[MACE-MPA-0+D3(BJ) (machine-learned potential)] K2Li2SnTe4 (Fmm2, No. 42), +2.4% biaxial strain parallel to (001): volume = 32.0 Å^3/atom
[GFN1-xTB (tight binding)] InAl3As4 (P-43m): volume = 22.6 Å^3/atom
[MACE-MPA-0 (machine-learned potential)] HfZrCo2Zn (Imm2), +2.25% uniaxial strain along [010]: volume = 15.8 Å^3/atom
[GGA-PBEsol] Cs2ZrBr5Cl (Cm, No. 8): volume = 34.0 Å^3/atom
[optB88-vdW] ordered Al0.25Ga0.75Sb0.75P0.25 (R3m, No. 160): volume = 27.8 Å^3/atom
[r2SCAN meta-GGA] MnRh (Pmma) (remark: doubtful: it relaxed to a cell whose proportions differ from the given one's by over 8%): volume = 13.9 Å^3/atom [measured: MnRh (Pm-3m): volume 14.20 Å³/atom (diffraction)]
[HSE06 hybrid DFT] L12 AlCu3 (Pm-3m), at 3 GPa: volume = 12.2 Å^3/atom
[OFR2] Mg3AlGaSe6 (R3m, No. 160): volume = 24.0 Å^3/atom
[MS-PBEl] ordered In0.75Al0.25P0.5Sb0.5 (P3m1, No. 156): volume = 29.1 Å^3/atom
[r2SCAN meta-GGA] Cu4Si (I4/m, No. 87), +2.25% uniaxial strain parallel to [001]: volume = 11.6 Å^3/atom
[r2SCAN-L] Ti4Si2CN (P-3m1, No. 164): volume = 12.6 Å^3/atom
[r2SCAN meta-GGA] CaRuPdIn (F-43m, No. 216): volume = 18.1 Å^3/atom